DFT results

Within r2SCAN, AgRu (space group Pmma) is found to have a D(E) averaged from about 0.2 eV below to about 0.2 eV above EF of 0.910 states/eV per atom, a Fermi velocity averaged over the Fermi surface of 3.281 10⁵ m/s, a direction-averaged ωp of 4.809 eV and a product of resistivity and electron mean free path, averaged over directions of 9.500 10⁻¹⁶ Ω m².
Within PET-OMAD-S (machine-learned potential), ordered In0.25Al0.75Sb (space group I-42m) (+2% biaxial strain in the (100) plane, other dimensions held) is found to have a total energy per atom referenced to zero strain of 7.492 meV/atom and a half-trace of the in-plane stress tensor (compression negative) of 1.943 GPa.
Within r2SCAN, NaRa2O6Br (space group Fm-3m) (-0.5% biaxial strain in the (001) plane) (remark: without LO-TO splitting) is found to have a highest phonon wavenumber at q = 0 (without LO–TO splitting) of 628 1/cm.
Within rSCAN, AlB2-type VB2 (space group P6/mmm) (+1.5% uniaxial strain along [0001]) is found to have a D(E) averaged from about 0.2 eV below to about 0.2 eV above EF of 0.404 states/eV per atom and a Fermi velocity averaged over the Fermi surface of 5.003 10⁵ m/s.
Within AM05, alpha-Al4SiC4 (+2.25% uniaxial strain along [11-20], other dimensions held) is found to have a theoretical energy band gap of 0.80 eV. As measured, unstrained Al4SiC4 (hexagonal wurtzite-type Al4SiC4, P63mc) has a band gap of 2.5 eV (phase modulated spectroscopic ellipsometry).
AuRhRu2Ba2B4 (space group C222) was studied in r2SCAN, where its E_f equals -0.34 eV/atom.
Within optPBE-vdW, Pb2ZnBeSbPAs2 (space group P1) is found to have a D(E) averaged from about 0.4 eV below to about 0.4 eV above EF of 0.187 states/eV per atom and an alloy formation enthalpy from the P1 parent compounds BeZnPb2P2As2 and BeZnPb2Sb2As2 of 9.374 meV/atom.
Within r2SCAN-L, ScTaN2O (space group Ima2) is found to have a harmonic average of the effective mass of holes over crystal directions of 0.423 m0.
Mo2Ta (space group Cmcm) was studied in SevenNet-0 (machine-learned potential), where its E_f equals -0.20 eV/atom.
Within TM, SnRh2Cr (space group I4/mmm) (-2% uniaxial strain along [110]) is found to have a D(E) averaged from about 0.4 eV below to about 0.4 eV above EF of 0.481 states/eV per atom and a maximum spin magnetic moment on a single atom of 2.786 μB.
ZrSi (space group Cmcm) was studied in MS-B86bl (remark: doubtful: it includes the strain energy of another functional's geometry), where its E_f equals -0.46 eV/atom. Experiment gives ZrSi (FeB type, Pnma) a formation enthalpy of -37 kcal/mol (298 K).
Mn2SrNAs (space group Cmcm) was studied in SevenNet-l3i5 (machine-learned potential), where its VRH shear modulus G equals 34.35 GPa, its modulus of elasticity (Hill average) equals 86.61 GPa, its isotropic Poisson ratio (VRH) equals 0.261, its longitudinal sound velocity vl (polycrystalline) equals 4.275 km/s, its speed of sound (shear waves, polycrystal) equals 2.432 km/s and its elastic-constant Debye temperature TD equals 316.9 K.
CO2 (space group C2) (-1% biaxial strain in the (001) plane) was studied in SevenNet-l3i5 (machine-learned potential), where its total energy per atom referenced to zero strain equals 1.547 meV/atom and its half-trace of the in-plane stress tensor (compression negative) equals -2.635 GPa.
Ti3C2Ta (space group P63/mmc) was studied in SevenNet-0 (machine-learned potential), where its VRH shear modulus G equals 58.12 GPa, its modulus of elasticity (Hill average) equals 158.9 GPa, its elastic stiffness constant C11 equals 337.6 GPa, its elastic stiffness constant C12 equals 162.3 GPa, its elastic stiffness constant C13 equals 132.0 GPa and its elastic stiffness constant C33 equals 281.9 GPa.
Within MACE-MPA-0 (machine-learned potential), In2Al5As4Sb3 (space group R3m) is found to have a mean atomic volume of 27.5 Å^3/atom.
1T-HfS2 was studied in GW (G0W0 from LDA), where its theoretical direct gap Eg,dir equals 2.903 eV.
Within DD-RSH-CAM, TiGeO4 (space group P21212) (on the lattice of SnGeO4) is found to have a theoretical energy band gap of 4.53 eV.
Within r2SCAN, TlO3Cl (space group R3m) is found to have an E_f of -0.34 eV/atom. Experiment gives TlO3Cl (phase not stated) a formation enthalpy of -134 kJ/mol (298 K).
Nb2Au4TlKS8 (space group Pm) was studied in LDA+U, where its theoretical direct gap Eg,dir equals 1.392 eV.
Within PBEsol, ZrIn2F6 (space group C2/m) (-1% uniaxial strain along [100]) is found to have a theoretical direct gap Eg,dir of 3.073 eV.
Sc6Ca2O (space group Fm-3m) was studied in MS0, where its D(E) averaged from about 0.2 eV below to about 0.2 eV above EF equals 1.662 states/eV per atom.
In3CuP2Se2 (space group P-4m2) was studied in HSEsol, where its theoretical direct gap Eg,dir equals 0.784 eV.
Within r2SCAN, ZrGd3O (space group P-4m2) (-4.5% uniaxial strain along [001]) (remark: doubtful: the cells may be in different spin or electronic states, so their differences needn't come from the stated change) is found to have a D(E) averaged from about 0.4 eV below to about 0.4 eV above EF of 0.869 states/eV per atom, a highest phonon frequency at q = 0 for the cell used in the calculation of 451.6 1/cm, a maximum spin magnetic moment on a single atom of 7.159 μB, a total energy per atom referenced to zero strain of 19.68 meV/atom and a uniaxial tensile stress (negative in compression) of -3.039 GPa.
Ti3MoSi4 (space group Pmm2) was studied in PBEsol, where its min. optical phonon freq. at Γ (imag. as negative) equals 123.3 1/cm.